DFT results

GaZnYMg (space group F-43m, no. 216) by PBEsol (remark: without LO-TO splitting) => top optical phonon 217 cm⁻¹
NiPt2W (space group I4/mmm, no. 139), with the lattice vectors of WRu2Ni by PBEsol (remark: without LO-TO splitting) => top optical phonon 250 cm⁻¹
V4Mo (space group R-3m), at 4 GPa by PBEsol (remark: without LO-TO splitting) => top optical phonon 276 cm⁻¹
ZnLi2SiSe2S2 (space group C2, no. 5) by PBEsol (remark: without LO-TO splitting) => top optical phonon 494 cm⁻¹
ordered In0.8Al0.2Sb (space group R3m, no. 160) by PBEsol (remark: without LO-TO splitting) => top optical phonon 303 cm⁻¹
GaTaTiC (space group P-3m1, no. 164), under biaxial strain of +1.5% in the (0001) plane by MACE-MPA-0 (machine-learned potential) (remark: without LO-TO splitting) => top optical phonon 565 cm⁻¹
ZnK2Te2 (space group Ibam, no. 72) by vdW-DF2 (remark: without LO-TO splitting) => top optical phonon 146 cm⁻¹
ThO2 (space group Fm-3m, no. 225), 9 GPa by PBEsol (remark: without LO-TO splitting) => top optical phonon 478 cm⁻¹ [observed: ThO2 (Fm-3m) at ambient pressure: highest zone-centre phonon 465.7 cm⁻¹ (Raman)]
IrCsSe2 (space group P63/mmc, no. 194) by SOGGA11 (remark: without LO-TO splitting) => top optical phonon 219 cm⁻¹
ordered In0.4Al0.6N (space group I-4m2, no. 119), with the lattice vectors of In2Ga3N5 by PBEsol (remark: without LO-TO splitting) => top optical phonon 706 cm⁻¹
NiPt2Co (space group P4/mmm, no. 123) by EAM (force field) (remark: without LO-TO splitting) => top optical phonon 245 cm⁻¹
Ga2AgNaTe4 (space group I-4, no. 82), under biaxial strain of -0.75% in the (001) plane by PET-OMat-S (machine-learned potential) (remark: without LO-TO splitting) => top optical phonon 195 cm⁻¹